PBE+D3 run on orthorhombic TlTaS3 [Pnma] finished: atomic volume = 22.6 Å3/atom [expt.: volume = 22.97 Å³/atom (diffraction)]
RPBE run on 1T-zirconium(IV) selenide (remark: it relaxed far from the starting structure) finished: atomic volume = 34.9 Å3/atom
PBEsol run on orthorhombic lanthanum iron oxide finished: net spin moment = 0.58 μ_B/atom [expt.: saturation moment per atom = 0.0088 μB (orthorhombic perovskite, single crystal, in a saturating field, weak ferromagnetic moment of canted antiferromagnet)]
HSE06 run on hexagonal Cs2W3O9(TeO3) [P63] finished: low-frequency dielectric constant = 20.9
rVV10 run on rock-salt europium sulphide finished: polycrystalline shear modulus G = 40.7 GPa, aggregate Young's modulus = 98.9 GPa, effective isotropic Poisson ratio = 0.215, elastic stiffness coefficient c11 = 150 GPa, elastic stiffness coefficient c12 = 12.0 GPa, elastic stiffness coefficient c13 = 12.0 GPa [expt.: C11 = 130 GPa (ultrasonic velocity), C12 = 11 GPa (ultrasonic velocity)]
LAK run on alpha-manganous sulfide finished: calculated lowest direct bandgap = 2.60 eV
RPBE run on α-germanium(II) sulfide (remark: it relaxed far from the starting structure) finished: low-frequency dielectric constant = 7.7 [expt.: static permittivity = 25.1 (along c)]
B3LYP run on monoclinic Na2In2SiS6 [Cc] finished: atomic volume = 26.7 Å3/atom [expt.: volume = 24.43 Å³/atom (293 K, diffraction)]
HSEsol run on perovskite potassium zinc trifluoride [Pm-3m] finished: cell length a = 4.022 Å [expt.: a = 4.06 Å (perovskite, cubic or pseudocubic cell)]
AM05 run on CsCl-type thallium monobromide finished: formation energy from the elements = -0.77 eV atom⁻¹ [expt.: formation enthalpy = -41.27 kcal/mol (298 K)]
r2SCAN run on tetragonal Ba4Ga4SnSe12 [P-421c] finished: atomic volume = 29.6 Å3/atom [expt.: volume = 28.69 Å³/atom (153 K, diffraction)]
r2SCAN run on cubic CaFe4Sb12 [Im-3] finished: E_coh = 3.09 eV atom⁻¹
RPBE run on AlB2-type lutetium diboride finished: formation energy from the elements = -0.66 eV atom⁻¹
revPBE+D3 run on pyrochlore KOs2O6 finished: longitudinal sound speed = 6.05 km/s, transverse acoustic velocity = 3.55 km/s, T_Debye = 478 K [expt.: Debye temperature = 280 K (β-pyrochlore)]
MS2 run on 2H-molybdenum(IV) selenide finished: formation energy from the elements = -0.69 eV atom⁻¹ [expt.: formation enthalpy = -234.4 kJ/mol (298 K, fluorine combustion calorimetry)]
revPBE run on orthorhombic stannous selenide [Pnma] finished: ε∞ = 14.0 [expt.: electronic permittivity = 16 (single crystal, along c, 295 K, far-infrared reflectance)]